First-principles data

MgFe2O3 [#139] by PET-OMat-S (machine-learned potential) → volume 10.3 Å³/atom
Co6NiPtSi8 [#146] by PBEsol (remark: doubtful: it includes the strain energy of another functional's geometry) → energy of mixing from Co3PtSi4 and Co3NiSi4 in the R3 structure 1.631 meV/atom
Ta2O5 [#65] by LDA (remark: doubtful: it includes the strain energy of another functional's geometry) → formation energy -3.17 eV/atom; vs experiment: Ta2O5 (β): formation enthalpy = -3.029 eV/atom (powder, 298.15 K, combustion bomb calorimetry)
AlGaO3 [#148] by HSE06@PBE → calculated band gap 5.24 eV; vs experiment: AlGaO3 (alloy, R-3c): band gap = 6.45 eV (film, XPS energy-loss onset)